rMS-RPBEl gives plutonium disilicide (P6/mmm, No. 191) (remark: not the ground state) a net magnetization of 1.8 μB per atom.
rev-vdW-DF2 predicts that Ba$_2$SOCl$_2$ (C2, No. 5) has a mean atomic volume of 28 Å³ per atom.
SG4 gives C$_3$H$_9$ClSi (P2$_1$/m, No. 11) (+3% biaxial strain in the (100) plane) a m$_e$* of 0.57 m_e.
HISS gives Ca$_4$Ni$_4$Si$_3$Ge (R3, No. 146) (+4.5% biaxial strain in the (0001) plane) a mean atomic volume of 20 Å³ per atom.
r²SCAN predicts that RuCo$_2$Ni$_2$Si$_{10}$ (R3m, No. 160) (at 3 GPa) has a mean density of states in a window of roughly ±0.4 eV centred on E$_F$ of 0.247 states/eV per atom.
LDA predicts that HfSn$_2$SSe$_5$ (P3m1, No. 156) has a hole eff. mass (directional harmonic avg.) of 0.470 m_e.
In experiments on Sc2O3 (Ia-3), the volume is 11.89 Å³/atom (296 K, diffraction). rigid-ion Morse (force field) predicts that scandium oxide (C2/m, No. 12) has a mean atomic volume of 12 Å³ per atom.
r²SCAN gives Pd$_3$Si$_4$ (C2/m, No. 12) an average distance from the Pd site to the atoms in its nearest-neighbour shell of 2.632 angstrom.
PET-OMat-S (machine-learned potential) predicts that NiCoSe$_3$ (Cmc2$_1$, No. 36) (remark: without LO-TO splitting) has a highest Γ-point phonon frequency of 260 cm^-1.
TASK predicts that Rb$_3$K$_2$LiP$_2$ (R$\bar{3}$m, No. 166) (remark: doubtful) has a hole eff. mass (directional harmonic avg.) of 2.411 m_e.
r²SCAN predicts that Y2GaAl4Si (Amm2) (-0.75% biaxial strain in the (001) plane) has a mean density of states in a window of roughly ±0.2 eV centred on E$_F$ of 0.210 states/eV per atom, a total energy per atom referenced to zero strain of 0.579 meV atom⁻¹ and a mean in-plane normal stress in the tension-positive convention of -0.605 GPa.
WC gives CuAlSTe (I2$_1$2$_1$2$_1$, No. 24) a computed E$_g$^dir of 0.832 eV.
GGA-PBEsol gives MgCd$_4$S$_4$Te (R3m, No. 160) (+2.4% uniaxial strain along [0001]) a total energy per atom referenced to zero strain of 2.813 meV atom⁻¹ and an axial stress under uniaxial loading (tensile positive) of 1.490 GPa.
SevenNet-l3i5 (machine-learned potential) gives ordered Si$_{1.5}$Ge$_{0.5}$C (Cm, No. 8) (-1.5% biaxial strain in the (001) plane) a total energy per atom referenced to zero strain of 2.976 meV atom⁻¹ and a mean in-plane normal stress in the tension-positive convention of -2.346 GPa.
SevenNet-0+D3(BJ) (machine-learned potential) predicts that Sc$_2$CF$_2$ (R$\bar{3}$m, No. 166) (remark: without LO-TO splitting) has a highest Γ-point phonon frequency of 528 cm^-1.
WC predicts that MnNiSi4 (P4/mmm) (remark: doubtful: it includes the strain energy of another functional's geometry) has an enthalpy of formation of -0.3 eV atom⁻¹.